Calculated properties

formula & symmetry & case & functional & remark & result & lab value \\
\hline
β-yttrium disilicate & - & - & CHGNet 0.3.0 (machine-learned potential) & - & VRH shear modulus G 50.51 GPa; polycrystalline Young's modulus (Hill) 134.8 GPa; ν_VRH 0.334; longitudinal wave velocity of the polycrystalline aggregate 7.220 km s⁻¹; transverse acoustic velocity vT in polycrystalline form 3.604 km s⁻¹; Debye temperature derived from elastic moduli 506.4 K & shear modulus 65 GPa, Young's modulus 188 GPa (beta (type C), ceramic, 300 K, nanoindentation), Poisson's ratio 0.32 \\
hexagonal dipotassium disulfide (KS) & P-62m, hexagonal & - & PBE+D3 & - & volume per atom 30.7 A^3/atom & - \\
SnSi5Ge5C & Pm & +2% uniaxial strain along [100] & DFT-PBEsol & - & lattice constant a 6.791 angstrom; unit-cell parameter b 3.796 angstrom; lattice constant c 9.493 angstrom; density 4.304 g/cm³; average distance from each atom to its closest neighbor 2.264 angstrom; shortest Sn nearest-neighbour distance 2.224 angstrom & - \\
pyrite-type germanium dioxide & - & at 6 GPa & DFT-PBE & - & theoretical min. direct gap 1.458 eV & GeO2 (rutile, P42/mnm) at ambient pressure: band gap 4.68 eV (10 K, optical absorption) \\
trigonal Rh3Co7 & P3m1, trigonal & +2% (0001) biaxial strain & DFT-PBEsol & - & lattice strain Δd/d0 of the (0001) planes -1.235 % & - \\
rhombohedral indium oxide & - & - & DFT-PBEsol & - & theoretical bandgap 1.11 eV & band gap 3.0 eV (corundum type, approximate) \\
GaAl2As3 & Imm2 & -1.2% uniaxial strain along [100] & DFT-PBEsol & doubtful & electron band mass 0.32 mₑ & - \\
wurtzite aluminum antimonide & P6_3mc, hexagonal & - & DFT-r2SCAN & - & VRH shear modulus G 31.79 GPa; polycrystalline Young's modulus (Hill) 80.12 GPa; elastic stiffness coefficient c11 102.4 GPa; elastic stiffness coefficient c12 37.28 GPa; elastic stiffness coefficient c13 25.74 GPa & AlSb (F-43m): shear modulus 31.9 GPa; AlSb (zincblende, F-43m): Young's modulus 79.4 GPa (isotropic polycrystal average) \\
tetragonal zirconium silicon telluride (ZrSiTe) & P4/nmm, tetragonal & - & DFT (LDA) & doubtful: it relaxed to a cell whose proportions differ from the given one's by over 8% & lowest optical phonon frequency at Γ (imaginary shown as negative) 83.69 1/cm & - \\
AlIn3N4 & Cm & - & DFT (LDA) & - & hole eff. mass (directional harmonic avg.) 0.227 mₑ & - \\
Fe2OTe & - & sheet & PBE+U & doubtful: the cells may differ in a second way, such as a distortion that only some of them made, so their differences needn't come from the stated change & electronic DOS in a window of about ±0.2 eV centered on the Fermi energy 0.397 states/eV per atom; near-EF spin polarization 27.83 %; largest local magnetic moment (spin contribution) 3.523 Bohr magnetons & - \\
orthorhombic SrTiO2Se & Pmm2, orthorhombic & at 7.5 GPa & PET-OMat-S (machine-learned potential) & without LO-TO splitting & highest Γ-point phonon frequency 733 1/cm & - \\
Hf3Zr3N4 & C2/m & +3% uniaxial strain along [001] & PET-OMAD-S (machine-learned potential) & - & strain energy Es 10.71 meV/atom; uniaxial stress (tension positive) 8.174 GPa & - \\
monoclinic Zn2SiGeAs4 & Pc, monoclinic & - & B3LYP & - & theoretical min. direct gap 1.858 eV & - \\
NaNbO3 & R3m & - & DFT-PBEsol & - & electron band mass 0.68 mₑ & - \\
SrHfO3 & P4/mbm & - & DFT-PBEsol & without LO-TO splitting & highest Γ-point phonon frequency 783 1/cm & - \\